Q: What does DFT-r2SCAN give for SrCaSn₂O₆ (Pmma) (Pmma site ordering, fraction of unlike pairs = 33%)?
A: The calculated density is 5.898 g/cc, the mean nearest-neighbour distance is 2.127 angstrom, the lattice parameter a is 5.689 angstrom, the cell parameter along the b axis is 7.999 angstrom and the unit-cell edge length c is 5.705 angstrom.

Q: What does DFT-PBE give for cubic SrTiO3 (Pm-3m) (-0.8% biaxial strain in the (001) plane)?
A: The calculated density is 5.032 g/cc, the mean nearest-neighbour distance is 2.122 angstrom, the min. O–1NN distance is 1.955 angstrom, the maximum first-shell O–neighbour separation r_max is 1.981 angstrom and the strain perpendicular to the (001) plane is 0.514 %.
As measured, unstrained SrTiO3 (Pm-3m) has a density of 5.13 g/cm³ (synthetic).

Q: What does DFT-PBE give for HfVMoC₂ (R3m)?
A: The calculated density is 9.547 g/cc, the mean nearest-neighbour distance is 2.132 angstrom, the lattice parameter a is 3.119 angstrom, the unit-cell edge length c is 21.64 angstrom and the ⟨d⟩ from the Hf site to its 3 NNs is 2.214 angstrom.

Task: estimate the DFT-r2SCAN result for Cd₂SSe (R3m).
Answer: calculated density 5.148 g/cc, mean nearest-neighbour distance 2.574 angstrom, lattice parameter a 4.247 angstrom, unit-cell edge length c 41.62 angstrom and ⟨d⟩ from the Cd site to its 4 NNs 2.602 angstrom

Q: What does DFT-PBE give for Zn₃P₂ (Ia-3) (+2% biaxial strain parallel to (001))?
A: The calculated density is 4.464 g/cc, the mean nearest-neighbour distance is 2.390 angstrom, the min. Zn–1NN distance is 2.371 angstrom, the maximum first-shell Zn–neighbour separation r_max is 2.760 angstrom and the strain perpendicular to the (001) plane is -1.929 %.
Experiment gives unstrained Zn3P2 (tetragonal, P42/nmc) a density of 4.54 g/cm³ (calculated from unit cell).

Q: What does DFT-PBE give for In₂GaAlAs₄ (Fmm2)?
A: The calculated density is 4.918 g/cc, the mean nearest-neighbour distance is 2.532 angstrom, the lattice parameter a is 8.427 angstrom, the cell parameter along the b axis is 16.87 angstrom, the unit-cell edge length c is 11.89 angstrom and the ⟨d⟩ from the As site to its 4 NNs is 2.582 angstrom.

Task: estimate the DFT-PBE result for InSb-I (-1% uniaxial deformation along [001]).
Answer: calculated density 5.460 g/cc, mean nearest-neighbour distance 2.859 angstrom, min. Sb–1NN distance 2.859 angstrom, maximum first-shell Sb–neighbour separation r_max 2.859 angstrom and mean lateral strain ε_lat 0.357 %
As measured, unstrained InSb (zincblende, F-43m) has a density of 5780 kg/m³ (298 K).

Q: What does DFT-PBE give for Pd₃Nb₂S₈ (Pbam)?
A: The calculated density is 4.515 g/cc, the mean nearest-neighbour distance is 2.372 angstrom, the lattice parameter a is 10.79 angstrom, the cell parameter along the b axis is 14.91 angstrom, the unit-cell edge length c is 3.482 angstrom and the mean radius of the first coordination shell around the sulfur site is 2.436 angstrom.

Task: estimate the DFT-PBEsol result for Mo₂AsP (P-6m2).
Answer: calculated density 8.263 g/cc, mean nearest-neighbour distance 2.464 angstrom, lattice parameter a 3.254 angstrom, unit-cell edge length c 6.528 angstrom and ⟨d⟩ from the Mo site to its 6 NNs 2.489 angstrom

Task: estimate the PBE+D3(BJ) result for Ga₄N₃P (Imm2).
Answer: calculated density 5.364 g/cc, mean nearest-neighbour distance 1.969 angstrom, lattice parameter a 3.482 angstrom, cell parameter along the b axis 10.23 angstrom, unit-cell edge length c 6.118 angstrom and mean radius of the first coordination shell around the gallium site 1.987 angstrom

Q: What does DFT (LDA) give for ScN (Fm-3m)?
A: The calculated density is 4.487 g/cc, the mean nearest-neighbour distance is 2.218 angstrom, the lattice parameter a is 4.436 angstrom and the ⟨d⟩ from the Sc site to its 6 NNs is 2.218 angstrom.
In the lab, it shows a density of 4.21 g/cm³ (cubic, theoretical (fully dense) density) and a = 4.502 Å (rocksalt).

Task: estimate the DFT-PBE result for Li (Im-3m).
Answer: calculated density 0.570 g/cc, mean nearest-neighbour distance 2.972 angstrom, lattice parameter a 3.432 angstrom and ⟨d⟩ from the Li site to its 8 NNs 2.972 angstrom
In the lab, Li (Im-3m) shows a density of 0.534 g/cm³ (at STP) and a = 3.509 Å (bcc, 293 K, average of several determinations, X-ray diffraction).

Task: estimate the DFT-PBEsol result for AlGaO₃ (R32).
Answer: calculated density 5.254 g/cc, mean nearest-neighbour distance 1.897 angstrom, lattice parameter a 4.894 angstrom, unit-cell edge length c 13.23 angstrom and ⟨d⟩ from the Al site to its 6 NNs 1.927 angstrom

Q: What does DFT-PBEsol give for HfIn₃N₄ (Pm-3m)?
A: The calculated density is 9.531 g/cc, the mean nearest-neighbour distance is 2.328 angstrom, the lattice parameter a is 4.655 angstrom and the ⟨d⟩ from the In site to its 6 NNs is 2.328 angstrom.

Task: estimate the PBE+D3(BJ) result for In₄SeS₃ (P3m1).
Answer: calculated density 4.855 g/cc, mean nearest-neighbour distance 2.565 angstrom, lattice parameter a 3.917 angstrom, unit-cell edge length c 16.33 angstrom and ⟨d⟩ from the In site to its 4 NNs 2.623 angstrom

Task: estimate the DFT-PBEsol result for VTaSi₂ (Immm).
Answer: calculated density 8.519 g/cc, mean nearest-neighbour distance 2.503 angstrom, lattice parameter a 3.342 angstrom, cell parameter along the b axis 4.428 angstrom, unit-cell edge length c 7.587 angstrom and ⟨d⟩ from the V site to its 12 NNs 2.737 angstrom

Task: estimate the DFT-PBE result for GeSn₈C (Imm2).
Answer: calculated density 5.598 g/cc, mean nearest-neighbour distance 2.672 angstrom, lattice parameter a 4.379 angstrom, cell parameter along the b axis 4.403 angstrom, unit-cell edge length c 31.83 angstrom and ⟨d⟩ from the Sn site to its 4 NNs 2.763 angstrom

Task: estimate the DFT-PBEsol result for SiZr2TiO8 (C2/m).
Answer: calculated density 4.925 g/cc, mean nearest-neighbour distance 1.884 angstrom, lattice parameter a 9.201 angstrom, cell parameter along the b axis 6.100 angstrom, unit-cell edge length c 4.643 angstrom and conventional unit cell angle β 90.71 deg

Q: What does rev-vdW-DF2 give for InBPSb (R3m)?
A: The calculated density is 5.759 g/cc, the mean nearest-neighbour distance is 2.248 angstrom, the lattice parameter a is 3.213 angstrom, the unit-cell edge length c is 26.93 angstrom and the mean radius of the first coordination shell around the indium site is 2.725 angstrom.

Q: What does DFT-r2SCAN give for Zn₃S₂Se (P6₃mc)?
A: The calculated density is 4.558 g/cc, the mean nearest-neighbour distance is 2.351 angstrom, the lattice parameter a is 3.869 angstrom and the unit-cell edge length c is 19.07 angstrom.

Task: estimate the DFT-PBEsol result for L12 Fe₃Ni (Pm-3m) (remark: doubtful).
Answer: calculated density 8.908 g/cc, mean nearest-neighbour distance 2.461 angstrom, lattice parameter a 3.481 angstrom and ⟨d⟩ from the Ni site to its 12 NNs 2.461 angstrom

Task: estimate the DFT-PBEsol result for V₂NbCN₂ (Pm).
Answer: calculated density 6.446 g/cc, mean nearest-neighbour distance 1.956 angstrom, lattice parameter a 4.961 angstrom, cell parameter along the b axis 2.785 angstrom, unit-cell edge length c 5.029 angstrom and conventional unit cell angle β 119.5 deg

Q: What does DFT-PBEsol give for SrNiO₂ (Cmcm) (spins antiparallel between neighbouring (001) planes)?
A: The calculated density is 5.418 g/cc and the mean nearest-neighbour distance is 2.013 angstrom.

Task: estimate the DFT-PBE result for half-Heusler ScNiBi (F-43m).
Answer: calculated density 8.455 g/cc, mean nearest-neighbour distance 2.712 angstrom, lattice parameter a 6.262 angstrom and ⟨d⟩ from the Sc site to its 4 NNs 2.712 angstrom
Measurements on it find a = 6.19 Å (half-Heusler (MgAgAs type), single crystal, X-ray diffraction).